DFT results

ordered InTe0.5S0.5 (Fmmm) was studied in PET-MAD-S 1.6 (machine-learned potential), where its formation enthalpy equals -0.47 eV atom⁻¹.
Within PBE+U, Gd2ErFeSi3 (Cmcm) is found to have a lattice constant a of 4.082 angstrom, a unit-cell edge length b of 10.50 angstrom and a c lattice constant of 13.06 angstrom.
LaBiFe2O6 (R3) was studied in DFT (LDA), where its magnetic moment equals 0.84 μ_B/atom.
NiCu (P-6m2) (biaxial ε∥ = -1%, (0001) plane) was studied in DFT (PBEsol) (remark: doubtful), where its lattice constant a equals 2.450 angstrom, its c lattice constant equals 20.64 angstrom, its mass density equals 9.462 g/cm^3, its average nearest-neighbor distance equals 2.450 angstrom, its shortest Cu–neighbor distance in the first coordination shell equals 2.450 angstrom and its maximum distance from Cu to its first-shell neighbors equals 2.545 angstrom.
Within optB88-vdW, Ag2HgIn2S5 (P3m1) (remark: doubtful) is found to have an electronic DOS in a window of about ±0.4 eV centered on the Fermi energy of 0.384 states/eV per atom.
MoReS2Se2 (P-6m2) was studied in PBE+D3(BJ), where its formation enthalpy equals -0.52 eV atom⁻¹.
EuNb6Sn4Ge (R-3m) was studied in PBE+U, where its lattice constant a equals 5.785 angstrom and its c lattice constant equals 53.06 angstrom.
Within GW (G₀W₀@PBEsol), B1 barium telluride is found to have a calculated energy gap of 2.64 eV.
Within DFT (PBE), SnSi3C4 (P3m1) (+3% biaxial strain in the (0001) plane, other dimensions held) is found to have a calculated min. direct gap of 2.463 eV.
Pb2SnHfS6 (Amm2) was studied in DFT (r2SCAN) (remark: doubtful: it includes the strain energy of another functional's geometry), where its formation enthalpy equals -0.79 eV atom⁻¹.
Within r²SCAN+D3(BJ), ordered Ga1.5Al0.5BN3 (Cm) (at 2.5 gigapascals) (remark: doubtful) is found to have a harmonic mean of the directional hole effective masses of 0.736 mₑ.
Within DFT (PBEsol), ordered Ge0.125Si0.875 (Amm2) (+0.5% uniaxial deformation along [001]) is found to have a volume of 20.5 Å3/atom.
Within DFT (LDA), rutile titanium dioxide is found to have an elastic stiffness constant C44 of 123.9 GPa and a ν_VRH of 0.302. Measurements on it find a C44 of 123.9 GPa (rutile, single crystal) and a Poisson's ratio of 0.278 (rutile).
Within DFT (PBEsol), bcc Fe (Im-3m) is found to have an elastic stiffness constant C12 of 177.5 GPa, an elastic stiffness constant C44 of 131.6 GPa and a maximum local spin moment of 2.135 μB. When it is measured, the C12 is 141 GPa (α, single crystal), the C44 is 117 GPa (single crystal, 298 K) and the ordered moment is 2.2 μB (for Fe, neutron scattering).
CdI2-type tin diselenide (-1.5% uniaxial deformation along [1-100]) was studied in GW (G₀W₀@PBEsol), where its calculated min. direct gap equals 1.427 eV. Measurements on unstrained SnSe2 (CdI2 type, P-3m1) find a smallest direct gap of 1.97 eV (single crystal, 77 K, allowed direct transitions, optical absorption edge).
Within rigid-ion Morse (force field), Al2O3 (alumina) (R-3) is found to have a G_VRH of 118.9 GPa, a Hill Young's modulus EH of 305.6 GPa, an elastic stiffness constant C11 of 477.7 GPa, an elastic stiffness constant C12 of 218.1 GPa, an elastic stiffness constant C13 of 108.2 GPa and an elastic stiffness constant C33 of 362.2 GPa. As measured, Al2O3 (R-3c) has a Young's modulus of 390 GPa (99% Al2O3 ceramic). As measured, Al2O3 (α, R-3c) has a shear modulus of 150 GPa (long fibre, about 10 um diameter).
Within DFT (r2SCAN), TiW (R-3m) is found to have a lattice constant a of 2.851 angstrom, a c lattice constant of 14.06 angstrom, a mass density of 11.66 g/cm^3 and an average nearest-neighbor distance of 2.851 angstrom.
Within SCAN, HfTe2 (hafnium ditelluride) (P-3m1) is found to have an electronic DOS in a window of about ±0.2 eV centered on the Fermi energy of 0.249 states/eV per atom and an avg. Fermi velocity vF of 4.887 10⁵ m/s.
Sn3GeO8 (C2/m) (-1.5% biaxial strain in the (001) plane) was studied in PET-OMat-S (machine-learned potential), where its volume equals 11.7 Å3/atom.
Se5Te (C2) was studied in PBE+D3(BJ), where its harmonic mean of the directional hole effective masses equals 0.190 mₑ.
InB2N2P (P3m1) was studied in PET-OMAD-S (machine-learned potential) (remark: doubtful: the cell is unstable against strain in DFT), where its elastic stiffness constant C11 equals 163.5 GPa, its elastic stiffness constant C12 equals 198.8 GPa, its elastic stiffness constant C13 equals 105.0 GPa, its elastic stiffness constant C33 equals 435.4 GPa and its elastic stiffness constant C44 equals 80.42 GPa.
Within DFT (LDA), NaGaTe2 (I4/mcm) (remark: doubtful) is found to have an elastic stiffness constant C44 of 11.81 GPa and a ν_VRH of 0.352.
ordered LiTa0.5Nb0.5O3 (R3) (-2.4% uniaxial deformation along [11-20]) was studied in PET-OMat-S+D3(BJ) (machine-learned potential), where its volume equals 10.5 Å3/atom.
Within SevenNet-l3i5 (machine-learned potential), MnO2 (manganese dioxide) (P42nm) (biaxial ε∥ = -1%, (001) plane) is found to have a volume of 9.6 Å3/atom. Experiment gives unstrained MnO2 (P42/mnm) a volume of 9.30 Å³/atom (diffraction).